{"compound": "cubic antiperovskite K3BrO", "method": "PBEsol", "bulk modulus [GPa]": 22}
{"compound": "N1 V1 W1", "space_group": "P4/nmm, no. 129", "method": "PET-MAD-S 1.6 (machine-learned potential)", "bulk modulus [GPa]": 273}
{"compound": "K1 Sb1 Zn1", "space_group": "P63/mmc, no. 194", "method": "PBEsol", "bulk modulus [GPa]": 28}
{"compound": "γ-TiAl", "space_group": "P4/mmm", "method": "PBEsol", "bulk modulus [GPa]": 120, "measured": "TiAl (γ, P4/mmm): bulk modulus 110 GPa (298 K)"}
{"compound": "In2AlAs3", "space_group": "I-4m2", "method": "PBEsol", "bulk modulus [GPa]": 61}
{"compound": "C1 N3 Nb1 Ti3", "space_group": "P4mm, no. 99", "method": "PBEsol", "bulk modulus [GPa]": 301}
{"compound": "Cu1 Ru1 Ta2", "space_group": "P4mm, no. 99", "method": "PBEsol", "bulk modulus [GPa]": 236}
{"compound": "antifluorite Li2S", "method": "PBEsol", "bulk modulus [GPa]": 43, "measured": "bulk modulus 52 GPa"}
{"compound": "As2 O6 Pb1", "space_group": "P-31m, no. 162", "method": "PET-OMAD-S (machine-learned potential)", "bulk modulus [GPa]": 117}
{"compound": "B3 AlP", "system": "-2% biaxial strain parallel to (001)", "method": "PBEsol", "bulk modulus [GPa]": 94, "measured": "unstrained AlP (F-43m): bulk modulus 95 GPa"}
{"compound": "FeSi-type OsSi", "method": "PBEsol", "bulk modulus [GPa]": 234}
{"compound": "Mg1 Pd1", "space_group": "Pm-3m, no. 221", "system": "at the lattice parameters of MgAu", "method": "r2SCAN", "bulk modulus [GPa]": 60}
{"compound": "chalcopyrite CuInTe2", "system": "at a pressure of 1.5 GPa", "method": "PET-OMAD-S (machine-learned potential)", "bulk modulus [GPa]": 56, "measured": "CuInTe2 (I-42d) at ambient pressure: bulk modulus 36 GPa"}
{"compound": "Ag1 Y1", "space_group": "R-3m, no. 166", "method": "PBEsol", "bulk modulus [GPa]": 76, "measured": "Ag1 Y1 (Pm-3m): bulk modulus 70.1 GPa (single crystal, from measured single-crystal elastic constants)"}
{"compound": "Heusler TiNi2Sn", "system": "at a pressure of 2 GPa", "method": "PBEsol", "bulk modulus [GPa]": 183}
{"compound": "rock-salt YS", "method": "r2SCAN", "bulk modulus [GPa]": 100, "measured": "bulk modulus 93 GPa"}
{"compound": "La1 Lu1 O3", "space_group": "P-6m2, no. 187", "method": "PBEsol", "bulk modulus [GPa]": 110}
{"compound": "β-BeO", "method": "PBEsol", "bulk modulus [GPa]": 204, "measured": "BeO (hexagonal, P63mc): bulk modulus 224.4 GPa (from single-crystal elastic constants)"}
{"compound": "Ga1 N1", "system": "[0001] axis strained uniaxially by -1%", "method": "PBEsol", "bulk modulus [GPa]": 195, "measured": "Ga1 N1 (wurtzite, P63mc): bulk modulus 187 GPa (high-pressure X-ray diffraction)"}
{"compound": "In2 Li1 Rh1", "space_group": "Fm-3m, no. 225", "method": "rev-vdW-DF2", "bulk modulus [GPa]": 91}
{"compound": "L12 Pd3Pt", "space_group": "Pm-3m, no. 221", "method": "PBEsol", "bulk modulus [GPa]": 227}
{"compound": "Ta2MoN3", "space_group": "P-62m", "method": "PBEsol", "bulk modulus [GPa]": 333}
{"compound": "cubic diamond (C)", "method": "PET-OMAD-S (machine-learned potential)", "bulk modulus [GPa]": 424, "measured": "bulk modulus 443 GPa (diamond, polycrystal, CVD diamond)"}
{"compound": "Cd1 Ge1 N2", "space_group": "R3m, no. 160", "method": "PBEsol", "bulk modulus [GPa]": 130}
{"compound": "Ti2HfCN2", "space_group": "P3m1", "method": "PBEsol", "bulk modulus [GPa]": 276}
{"compound": "delafossite AgInO2", "space_group": "R-3m", "method": "PBEsol", "bulk modulus [GPa]": 125}
{"compound": "zinc-blende ZnS", "system": "+1.2% biaxial strain parallel to (001)", "method": "PBEsol", "bulk modulus [GPa]": 77, "measured": "unstrained ZnS (zincblende, F-43m): bulk modulus 77.6 GPa"}
{"compound": "w-BAs", "method": "PBEsol", "bulk modulus [GPa]": 141, "measured": "BAs (cubic, F-43m): bulk modulus 148 GPa"}
{"compound": "C2 Hf2 N1 Ta1", "space_group": "P-3m1, no. 164", "method": "PET-OMAD-S (machine-learned potential)", "bulk modulus [GPa]": 263}
{"compound": "As1 Hg1 Li1", "space_group": "F-43m, no. 216", "method": "PBEsol", "bulk modulus [GPa]": 53}
{"compound": "TaTiC2", "space_group": "P4/mmm", "method": "PET-OMAD-S (machine-learned potential)", "bulk modulus [GPa]": 271}
{"compound": "hcp Zn", "space_group": "P63/mmc, no. 194", "method": "PBEsol", "bulk modulus [GPa]": 82, "measured": "bulk modulus 72 GPa (293 K)"}